Calculated properties

YBi3V4O16 (space group C222)
functional: r²SCAN
pressure derivative of the band gap: -31.9 meV/GPa
calculated change in band gap per unit volumetric strain: 3.97 eV
bulk modulus under hydrostatic loading: 124 GPa

ScSbO3 (space group C2/c)
functional: r²SCAN
pressure derivative of the band gap: -34.3 meV/GPa
calculated change in band gap per unit volumetric strain: 2.39 eV
calculated hydrostatic deformation potential of the lowest direct gap (dE/d ln V): 2.42 eV
bulk modulus under hydrostatic loading: 69.7 GPa

BaCu2SnSe4 (space group Ama2)
functional: r2SCAN+rVV10
pressure derivative of the band gap: 51.9 meV/GPa
calculated change in band gap per unit volumetric strain: -2.23 eV
calculated hydrostatic deformation potential of the lowest direct gap (dE/d ln V): -1.74 eV
bulk modulus under hydrostatic loading: 43.0 GPa

CaVO(AsO4) (space group P21)
functional: r²SCAN
pressure derivative of the band gap: -8.8 meV/GPa
calculated change in band gap per unit volumetric strain: 0.69 eV
calculated hydrostatic deformation potential of the lowest direct gap (dE/d ln V): 0.77 eV
logarithmic volume derivative of the magnetic moment: 0.07
bulk modulus under hydrostatic loading: 78.2 GPa

CaCuGe2O6 (space group C2/c)
functional: r²SCAN
pressure derivative of the band gap: -12.0 meV/GPa
calculated change in band gap per unit volumetric strain: 1.11 eV
calculated hydrostatic deformation potential of the lowest direct gap (dE/d ln V): 1.06 eV
logarithmic volume derivative of the magnetic moment: -0.09
bulk modulus under hydrostatic loading: 92.3 GPa

NdTeF (space group P4/nmm)
functional: r²SCAN
remark: 4f levels left out
pressure derivative of the band gap: -45.1 meV/GPa
calculated change in band gap per unit volumetric strain: 3.38 eV
calculated hydrostatic deformation potential of the lowest direct gap (dE/d ln V): 3.38 eV
bulk modulus under hydrostatic loading: 74.8 GPa

Cu2O(SO4) (space group Pnnm)
functional: r²SCAN
pressure derivative of the band gap: 28.0 meV/GPa
calculated change in band gap per unit volumetric strain: -1.55 eV
calculated hydrostatic deformation potential of the lowest direct gap (dE/d ln V): -1.74 eV
logarithmic volume derivative of the magnetic moment: -0.08
bulk modulus under hydrostatic loading: 55.2 GPa

Bi4Ti3O12 (space group Aea2)
functional: r²SCAN
pressure derivative of the band gap: -13.8 meV/GPa
calculated change in band gap per unit volumetric strain: 1.05 eV
calculated hydrostatic deformation potential of the lowest direct gap (dE/d ln V): 2.03 eV
bulk modulus under hydrostatic loading: 76.2 GPa

orthorhombic CsMgH3
functional: r²SCAN
pressure derivative of the band gap: 97.6 meV/GPa
calculated change in band gap per unit volumetric strain: -2.04 eV
calculated hydrostatic deformation potential of the lowest direct gap (dE/d ln V): -2.38 eV
bulk modulus under hydrostatic loading: 20.9 GPa

NiPdGaF6 (space group C2/c)
functional: r2SCAN+U
pressure derivative of the band gap: -23.6 meV/GPa
calculated change in band gap per unit volumetric strain: 1.13 eV
calculated hydrostatic deformation potential of the lowest direct gap (dE/d ln V): 0.94 eV
logarithmic volume derivative of the magnetic moment: 0.06
bulk modulus under hydrostatic loading: 48.1 GPa

ZrOSe (space group P213)
functional: r²SCAN
pressure derivative of the band gap: -8.0 meV/GPa
calculated change in band gap per unit volumetric strain: 1.07 eV
calculated hydrostatic deformation potential of the lowest direct gap (dE/d ln V): 0.23 eV
bulk modulus under hydrostatic loading: 133 GPa

Ag2SiSe3 (space group P21/c)
functional: r²SCAN
pressure derivative of the band gap: 42.9 meV/GPa
calculated change in band gap per unit volumetric strain: -1.53 eV
calculated hydrostatic deformation potential of the lowest direct gap (dE/d ln V): -1.26 eV
bulk modulus under hydrostatic loading: 35.6 GPa

normal spinel Mg2TiO4 (space group Fd-3m)
functional: r²SCAN
pressure derivative of the band gap: 14.8 meV/GPa
calculated change in band gap per unit volumetric strain: -2.48 eV
calculated hydrostatic deformation potential of the lowest direct gap (dE/d ln V): -3.05 eV
bulk modulus under hydrostatic loading: 167 GPa
experiment: bulk modulus 152 GPa (cubic inverse spinel, ultrasonic measurements)

AgHfVO5 (space group C2/c)
functional: r²SCAN
pressure derivative of the band gap: -28.1 meV/GPa
calculated change in band gap per unit volumetric strain: 1.17 eV
bulk modulus under hydrostatic loading: 41.9 GPa

C18H18Eu2N2O22 (space group P-1)
functional: r2SCAN+rVV10
pressure derivative of the band gap: 29.1 meV/GPa
calculated change in band gap per unit volumetric strain: -0.60 eV
calculated hydrostatic deformation potential of the lowest direct gap (dE/d ln V): -0.59 eV
logarithmic volume derivative of the magnetic moment: 0.06
bulk modulus under hydrostatic loading: 20.7 GPa

Na5Y4Si4O16F (space group I-4)
functional: r²SCAN
pressure derivative of the band gap: 60.8 meV/GPa
calculated change in band gap per unit volumetric strain: -7.05 eV
calculated hydrostatic deformation potential of the lowest direct gap (dE/d ln V): -7.29 eV
bulk modulus under hydrostatic loading: 116 GPa

Na3RuO4 (space group C2/m)
functional: r²SCAN
pressure derivative of the band gap: -15.3 meV/GPa
calculated change in band gap per unit volumetric strain: 1.15 eV
calculated hydrostatic deformation potential of the lowest direct gap (dE/d ln V): 1.07 eV
logarithmic volume derivative of the magnetic moment: 0.04
bulk modulus under hydrostatic loading: 75.1 GPa

cubic K3AlF6
functional: r²SCAN
pressure derivative of the band gap: 129 meV/GPa
calculated change in band gap per unit volumetric strain: -6.01 eV
calculated hydrostatic deformation potential of the lowest direct gap (dE/d ln V): -6.01 eV
bulk modulus under hydrostatic loading: 46.4 GPa

SrCaAuP (space group F-43m)
functional: r²SCAN
pressure derivative of the band gap: -17.6 meV/GPa
calculated change in band gap per unit volumetric strain: 0.94 eV
bulk modulus under hydrostatic loading: 53.5 GPa

C20H24N2O10 (space group P-1)
functional: r2SCAN+rVV10
pressure derivative of the band gap: -142 meV/GPa
calculated change in band gap per unit volumetric strain: 2.71 eV
calculated hydrostatic deformation potential of the lowest direct gap (dE/d ln V): 1.65 eV
bulk modulus under hydrostatic loading: 19.1 GPa

Ag2GaBO4 (space group I-4)
functional: r²SCAN
pressure derivative of the band gap: 3.7 meV/GPa
calculated change in band gap per unit volumetric strain: -0.56 eV
calculated hydrostatic deformation potential of the lowest direct gap (dE/d ln V): -1.00 eV
bulk modulus under hydrostatic loading: 152 GPa

Sr2La2O5 (space group Cmce)
functional: r²SCAN
pressure derivative of the band gap: 7.8 meV/GPa
calculated change in band gap per unit volumetric strain: -0.86 eV
calculated hydrostatic deformation potential of the lowest direct gap (dE/d ln V): -0.95 eV
bulk modulus under hydrostatic loading: 109 GPa

C8H14N4O4S2Zn (space group C2/c)
functional: r2SCAN+rVV10
pressure derivative of the band gap: -36.7 meV/GPa
calculated change in band gap per unit volumetric strain: 0.48 eV
calculated hydrostatic deformation potential of the lowest direct gap (dE/d ln V): 0.34 eV
bulk modulus under hydrostatic loading: 13.1 GPa

SrCa2WO6 (space group R3)
functional: r²SCAN
pressure derivative of the band gap: 13.1 meV/GPa
calculated change in band gap per unit volumetric strain: -1.42 eV
calculated hydrostatic deformation potential of the lowest direct gap (dE/d ln V): -1.60 eV
bulk modulus under hydrostatic loading: 108 GPa